DFT results

crystal  space group  system  theory  remark  result  observed
Ge2Rh2U (100) surface  P4/nmm, no. 129  4.1 Å thick film  mBEEF  not the ground state  net magnetic moment 0.43 μB/atom  -
Cl6LiSbTl2  C2/m, no. 12  substitutional Sn impurity at the Sb site, 1 of 4 replaced  RS-DDH  -  calculated widest gap near the Fermi level 1.876 eV; calculated gap between filled and empty levels 1.726 eV; net spin moment of the cell 1 μB; largest spin moment on one atom 0.365 μB  -
Hf2Ni4Si4Ti  Immm, no. 71  neutral Hf vacancy, calculated in a cell of 33 atoms  DFT-PBEsol  -  density of states within about 0.4 eV of the Fermi level 0.534 states/eV per atom  -
tetragonal BFe2  -  -  EV93  -  density of states within about 0.4 eV of the Fermi level 0.651 states/eV per atom; spin polarisation near the Fermi level -27.11 %; largest spin moment on one atom 2.163 μB  ordered moment = 1.9 μB (tetragonal CuAl2-type, for Fe)